DFT results

formula, symmetry, case, functional, theoretical bandgap energy [eV], experiment
Pd2Pt8Rh, #12, "(100) face, film thickness 13.6 Å", r²SCAN+SOC, 0.0, -
SnTaSe2, #194, "(11-20) face, film thickness 6.8 Å", HSE06, 0.0, -
Nb2TaSc3C6, #12, "(010) face, film thickness 4.8 Å", vdW-DF2, 0.0, -
Y2TeSe, P4mm, "(110) surface, 11.6 Å film", HSE06, 0.0, -
Cu2ScMg, #225, "(110) face, film thickness 8.9 Å", optB88-vdW, 0.0, -
TaNbCo2, P21/m, -, OFR2, 0.0, -
Zn2Hg2PbCdS6, #1, -, LDA, 0.8, -
InAg2Sr2, -, "(101)-cut slab, slab thickness of about 9 Å, indexed in the ordered cell, Sr atoms nearest the surface replaced with Ba", PBEsol, 0.0, -
Y2ZnAl, P4/mmm, "(110) surface, 10.0 Å film", PBEsol, 0.0, -
TaCaN2, #166, -, rev-vdW-DF2, 0.0, -
IrSb2, P21/c, "(010) surface, 9.8 Å film", HSE06, 0.0, "bulk IrSb2 (P21/c): band gap 0.98 eV (polycrystal, from high-temperature transport measurements)"
Ga2Ag5Ba, #71, -, r²SCAN+D4, 0.0, -
SnS, P21/m, -, rev-vdW-DF2, 0.3, SnS (orthorhombic distorted rocksalt): band gap 1.1 eV
YLaO2Te, #107, -, HSE06, 2.2, -
Sc3NiCu2, Cmmm, -, HSE06, 0.0, -
Fr2HCl, #166, -, HSE06, 3.7, -